formula  space group  system  method  result  measured
rutile IrO2  -  substitutional Sr on the Ir site, 1 of 8 replaced  DFT-PBEsol  lattice constant a 4.561 Å; lattice constant c 3.201 Å; mean distance from the doped site to its 6 nearest neighbours 2.260 Å; change in volume per atom 5.600 %  -
VZr2CN2  P3m1, #156  substitutional Mo on the vanadium site, 1 of 4 replaced  DFT-PBEsol  lattice constant a 3.168 Å; lattice constant c 7.587 Å; mean distance from the doped site to its 6 nearest neighbours 2.194 Å; change in volume per atom 0.990 %  -
ZnMg2S2Se  I4mm, #107  -  DFT-PBEsol  lattice constant a 3.705 Å; lattice constant c 15.58 Å; density 3.992 g/cm³; mean distance to the nearest neighbour 2.518 Å; mean distance from Zn to its 6 nearest neighbours 2.597 Å  -
Sc5MgSe6  C2/m, #12  -  DFT-r2SCAN  lattice constant a 6.686 Å; lattice constant b 11.61 Å; lattice constant c 6.687 Å  -
Ta2Ru3Co3  P4mm  -  DFT-r2SCAN  lattice constant a 3.755 Å; lattice constant c 7.462 Å  -
HgZn2S2Te  P3m1  P substituting for S (next to 1 Hg and 3 Zn), 1 in 8  DFT-r2SCAN  lattice constant a 4.065 Å; lattice constant c 10.26 Å; mean distance from the doped site to its 4 nearest neighbours 2.364 Å; change in volume per atom -0.664 %  -
RhMg4Ca  Pmma, #51  substitutional Ag on the Mg site (6-fold site), 1 of 16 replaced  DFT-r2SCAN  lattice constant a 8.676 Å; lattice constant b 4.155 Å; lattice constant c 7.551 Å; mean distance from the doped site to its 2 nearest neighbours 2.764 Å; change in volume per atom -1.418 %  -
WC-type RuB  -  substitutional N on the B site, N doping level: 5.56%  DFT-r2SCAN  lattice constant a 2.871 Å; lattice constant c 2.822 Å; mean distance from the doped site to its 6 nearest neighbours 2.150 Å; change in volume per atom -0.111 %  -
ZnMn4N3  P6_3/mmc, #194  -  DFT-r2SCAN  lattice constant a 2.942 Å; lattice constant c 22.78 Å  -
AlNi4Nb  F-43m, #216  -  DFT-r2SCAN  lattice constant a 6.637 Å; density 8.058 g/cm³; mean distance to the nearest neighbour 2.480 Å; mean distance from Nb to its 16 nearest neighbours 2.782 Å  -
GdAg2  I4/mmm  -  DFT-PBEsol  lattice constant a 3.693 Å; lattice constant c 9.232 Å; density 9.838 g/cm³; mean distance to the nearest neighbour 2.987 Å; shortest distance between two atoms 2.972 Å  a = 3.743, c = 9.352 Å (diffraction)
BiGd2O2  I4/mmm, #139  -  DFT-PBEsol  lattice constant a 3.870 Å; lattice constant c 13.50 Å  a = 3.918 Å (powder)
Cu2CaSi  R-3m, #166  -  DFT-r2SCAN  lattice constant a 4.088 Å; lattice constant c 14.83 Å; density 4.531 g/cm³; mean distance to the nearest neighbour 2.511 Å; shortest distance between two atoms 2.393 Å  -
Cd2CaCs2Te4  P-1, #2  substitutional Rb on the Cs site, 1 of 8 replaced  DFT-r2SCAN  lattice constant a 4.650 Å; lattice constant b 8.983 Å; lattice constant c 9.061 Å; mean distance from the doped site to its 10 nearest neighbours 4.009 Å; change in volume per atom -0.573 %  -
Zn2MgSSe2  I-4m2, #119  substitutional P on the Se site, 1 of 10 replaced  DFT-HSE06  lattice constant a 3.985 Å; lattice constant c 17.33 Å; mean distance from the doped site to its 4 nearest neighbours 2.464 Å; change in volume per atom -0.453 %  -
PdHf2Ge2  P4/mbm, #127  substitutional In on the Ge site, 1 of 12 replaced  DFT-r2SCAN  lattice constant a 6.604 Å; lattice constant c 4.051 Å; mean distance from the doped site to its 9 nearest neighbours 2.811 Å; change in volume per atom 1.628 %  -